Computed values

B1 rubidium fluoride / PET-MAD-S 1.6+D3(BJ) (machine-learned potential) / volume: 21.9 Å^3/atom; vs lab value: volume 22.43 Å³/atom (diffraction)
C₅GePb₂Si₄ (#8) / DFT (PBEsol) (remark: doubtful: a reported test of magnetic order or of stability may not show what is said of it) / formation energy per atom: 0.53 eV/atom
Al₃Pt₂ (#164), (0001)-oriented surface, slab thickness = 15.7 Å / DFT (PBE) / work function: 4.19 eV
Al₃GaIn₄S₂Se₆ (#156) / revPBE+D3(BJ) (remark: doubtful: it includes the strain energy of another functional's geometry) / enthalpy of mixing ΔH_mix from the P3m1 end members In₂Ga₂SSe₃ and In₂Al₂SSe₃: -4.613 meV/atom
SnSi3Ge4 (P-43m) / PET-MAD-S 1.6 (machine-learned potential) / volume: 23.1 Å^3/atom
Al₂BaTe₄ (#97), (100)-oriented surface, slab thickness = 4.2 Å / PBE+D4 (remark: doubtful: it includes the strain energy of another functional's geometry) / surface energy per unit area: 0.33 J/m²
Al₃In, film, in (0001) orientation,, ~8 Å thick, outermost In replaced by Cd / RPBE (remark: doubtful) / work function: 3.93 eV
As₇Ga₂In₆P (#6), germanium atom occupying an arsenic lattice site (site 2 of 7), 1 of 14 replaced / DFT-LDA (remark: doubtful: the moment doesn't fit the electron count, so bands are partly filled on this k-mesh) / cell spin magnetic moment: 0.505 Bohr magnetons / largest local magnetic moment (spin contribution): 0.134 Bohr magnetons